Simulation summary

Calculations on B1 CaTe with rVV10 yield an effective isotropic shear modulus μ of 24.6 GPa, a polycrystalline Young's modulus E of 60.8 GPa, a Poisson coefficient ν in the isotropic approximation of 0.237, a second-order elastic constant C11 of 86.8 GPa, a second-order elastic constant C12 of 14.4 GPa and a second-order elastic constant C13 of 14.4 GPa.
With PBE+D3, we obtain for MAX-phase AlCr₂C an effective isotropic shear modulus μ of 143 GPa, a polycrystalline Young's modulus E of 344 GPa, a Poisson coefficient ν in the isotropic approximation of 0.199, a second-order elastic constant C11 of 374 GPa, a second-order elastic constant C12 of 75.1 GPa and a second-order elastic constant C13 of 110 GPa. In the lab, it shows a shear modulus of 116 GPa (sample of density 5.1 g/cm3), a Young's modulus of 288 GPa (sample of density 5.1 g/cm3) and a Poisson's ratio of 0.2.
With LAK, we obtain for SrHfO3 (Pnma) a volume per atom of 14 Å³ per atom.
With B3LYP, we obtain for bcc Li a volume per atom of 20 Å³ per atom. Experiment gives it a volume of 21.61 Å³/atom (293 K, diffraction).